Benchmark for MgYAg (P-62m)

Lattice constant a. Calculations give 7.101 Å with r2SCAN. Experiment gives 7.661 Å (diffraction).

Lattice constant c. Calculations give 4.106 Å with r2SCAN. Experiment gives 4.138 Å.

Volume. Calculations give 23.74 Å³/atom with PBE, 22.61 Å³/atom with PBEsol, 23.25 Å³/atom with PET-MAD-S 1.6 (machine-learned potential), 23.7 Å³/atom with PET-OMat-S (machine-learned potential), 24.03 Å³/atom with BEEF-vdW, 23.47 Å³/atom with r2SCAN and 23.87 Å³/atom with MACE-MPA-0 (machine-learned potential). In the lab it is 23.37 Å³/atom (diffraction).